DFT (PBE) run on PbSnO2Se in I4mm, on the lattice of PbSnO2S finished: average DOS within approximately ±0.2 eV of the Fermi level = 0.430 states/eV per atom
DFT (LDA) run on ScTaH2 in Pmmm finished: average DOS within approximately ±0.2 eV of the Fermi level = 0.401 states/eV per atom, average vF = 3.431 10⁵ m/s
RPBE run on TaSiC2 in P63mc finished: average DOS within approximately ±0.2 eV of the Fermi level = 0.344 states/eV per atom
DFT (r2SCAN) run on Cu2SnAg in P-6m2 finished: average DOS within approximately ±0.2 eV of the Fermi level = 0.415 states/eV per atom, average vF = 9.254 10⁵ m/s
DFT (LDA) run on InCoTeSe in P3m1 finished: average DOS within approximately ±0.2 eV of the Fermi level = 0.407 states/eV per atom, average vF = 4.579 10⁵ m/s
DFT (PBEsol) run on Lu in P63/mmc, +3% biaxial strain in the (0001) plane finished: average DOS within approximately ±0.2 eV of the Fermi level = 1.587 states/eV per atom, average vF = 3.327 10⁵ m/s, ΔE vs. the undeformed cell = 16.59 meV/atom, average in-plane stress (tensile positive) = 3.238 GPa
DFT (PBEsol) run on Co in Fm-3m, -0.5% biaxial strain in the (110) plane finished: average DOS within approximately ±0.2 eV of the Fermi level = 1.160 states/eV per atom, average vF = 3.772 10⁵ m/s, DOS spin polarization near EF = -73.46 %, highest spin moment of any atom = 1.728 Bohr magnetons [observed: Co (cubic close-packed (fcc), nanocrystalline, Fm-3m): ordered moment = 1.8 μB (film, 21.6 nm, for Co, 300 K, SQUID magnetometry)]
LAK run on NbOSe in Cmmm finished: average DOS within approximately ±0.2 eV of the Fermi level = 0.466 states/eV per atom
DFT (PBEsol) run on ordered Hf0.75Zr0.25N in I4/mmm, +2.4% biaxial strain in the (110) plane, other dimensions held finished: average DOS within approximately ±0.2 eV of the Fermi level = 0.325 states/eV per atom
DFT (PBE) run on Ba2HfTe4 in I4/mmm (remark: doubtful) finished: average DOS within approximately ±0.2 eV of the Fermi level = 0.088 states/eV per atom
DFT (PBE) run on BaCu3Ga4 in P4/mmm, +0.5% biaxial strain in the (001) plane finished: average DOS within approximately ±0.2 eV of the Fermi level = 0.450 states/eV per atom, ΔE vs. the undeformed cell = 0.223 meV/atom, average in-plane stress (tensile positive) = 0.426 GPa
vdW-DF-C09 run on InBNSb in Pmm2 finished: average DOS within approximately ±0.2 eV of the Fermi level = 0.291 states/eV per atom
DFT (PBE) run on PdNiGe in P63/mmc finished: average DOS within approximately ±0.2 eV of the Fermi level = 0.560 states/eV per atom
vdW-DF-cx run on HfGa in P-6m2, on the lattice of HfZr finished: average DOS within approximately ±0.2 eV of the Fermi level = 1.114 states/eV per atom, average vF = 3.724 10⁵ m/s
DFT (PBE) run on PtSi in Pm-3m, at 1.5 GPa finished: average DOS within approximately ±0.2 eV of the Fermi level = 0.343 states/eV per atom, average vF = 9.569 10⁵ m/s
DFT (PBE) run on Se in Pmc21, at 4 GPa finished: average DOS within approximately ±0.2 eV of the Fermi level = 0.425 states/eV per atom